DFT results

With PW91, we obtain for GaAlO3 (R3) a theoretical bandgap energy of 3.63 eV. When GaAlO3 (alloy, R-3c) is measured, the band gap is 6.45 eV (film, XPS energy-loss onset).

Calculations on HfZrSnSe6 (P3m1) with PBE+D3(BJ) yield a theoretical bandgap energy of 0.20 eV.

Calculations on monoclinic ZnCdSSe (Pm) with DFT-PBE yield a theoretical bandgap energy of 0.83 eV. When Cd0.5Zn0.5S0.5Se0.5 (wurtzite, P63mc) is measured, the band gap is 2.43 eV (film, 300 K, optical transmission).

Calculations on a two-dimensional structure of BiSbS3 with PBE+D3(BJ) yield a theoretical bandgap energy of 1.46 eV.

Calculations on trigonal In2Al4N5Sb (P3m1) ((0001)-plane biaxial strain: -2%) with rev-vdW-DF2 yield a theoretical bandgap energy of 0.00 eV.

Calculations on trigonal Ge3Si (P3m1) (+2.4% uniaxial strain parallel to [11-20]) with DFT-PBE (remark: doubtful: so small a gap may close between the k-points) yield a theoretical bandgap energy of 0.03 eV.

With DFT (r2SCAN), we obtain for trigonal TaSi5C6 (P3m1) a theoretical bandgap energy of 0.00 eV.

With GFN1-xTB (tight binding), we obtain for alpha-silicon nitride (P31c) a theoretical bandgap energy of 5.10 eV. Experiment gives it an optical gap of 5.6 eV (powder, diffuse reflectance edge).

Calculations on SnSiO4 (Pmmm) (at 5 GPa) with PBE+D3(BJ) yield a theoretical bandgap energy of 1.65 eV.

Calculations on orthorhombic TiBi2S6 (Fdd2) ((001)-plane biaxial strain: -1.5%) with PW91 yield a theoretical bandgap energy of 1.08 eV.

Calculations on monoclinic Ge2SiN4 (Cc) (-1% uniaxial strain parallel to [010]) with hybrid DFT (HSE06) yield a theoretical bandgap energy of 4.29 eV.

With DFT-PBE, we obtain for calcite-type iron borate (remark: not the ground state) a theoretical bandgap energy of 0.00 eV.